First-principles data

formula  symmetry  functional  volume per atom [Å^3/atom]  experiment
PbTiO3  #63  r²SCAN+rVV10  12.2  PbTiO3 (P4mm): volume = 12.62 Å³/atom (298 K, diffraction)
ordered Ta0.5Nb0.5SeCl  #156  r²SCAN+D4  21.2  -
NaGaTe2  #122  r²SCAN  33.9  -
RuPdB2  #187  GGA-PBE  10.6  -
NaSrIrH6  #216  r²SCAN  11.5  -
Ba3AgCuO5  C2/c  r²SCAN  17.1  -
Li2AuIn2  #141  r²SCAN  20.8  -
TlAgSnTe2  #12  r²SCAN+rVV10  29.4  -